1. WMo5N3 [P3m1]: DFT (r2SCAN) atomic volume 12.0 A^3/atom
2. CuPt-ordered InAlP2 [R3m], at 6 GPa: PET-OMat-S (machine-learned potential) atomic volume 21.8 A^3/atom
3. Zr$_2$Nb$_2$CoIrSi$_4$ [C222]: MACE-MPA-0 (machine-learned potential) atomic volume 16.3 A^3/atom
4. lead hafnium oxide [R3m], under an applied pressure of 10 GPa: DFT (r2SCAN) atomic volume 13.4 A^3/atom; vs experiment: PbHfO3 (Pbam) at ambient pressure: volume = 13.97 Å³/atom (diffraction)
5. ScTa$_3$Nb$_4$ [P4/mmm]: PET-OMat-S (machine-learned potential) atomic volume 18.7 A^3/atom
6. niobium(II) oxide [Pm-3m], under an applied pressure of 7.5 GPa: r2SCAN+D3(BJ) atomic volume 12.1 A^3/atom; vs experiment: NbO (Pm-3m) at ambient pressure: volume = 12.44 Å³/atom (diffraction)
7. dimolybdenum nitride [P-31m]: hybrid DFT (HSE06) atomic volume 11.9 A^3/atom; vs experiment: Mo2N (I41/amd): volume = 11.76 Å³/atom (diffraction)
8. Au3Cu5 [Cmmm], at 12 GPa: BEEF-vdW atomic volume 13.6 A^3/atom
9. AuCoO$_2$ [R-3m]: hybrid DFT (HSE06) atomic volume 10.9 A^3/atom
10. lithium nitrate [R32]: vdW-DF-cx atomic volume 10.2 A^3/atom
11. CdGa2Se2Te2 [C2]: DFT-PBEsol atomic volume 28.4 A^3/atom
12. BaSrMgAs$_2$ [Cmc2$_1$], under an applied pressure of 0.5 GPa: DFT (r2SCAN) atomic volume 30.2 A^3/atom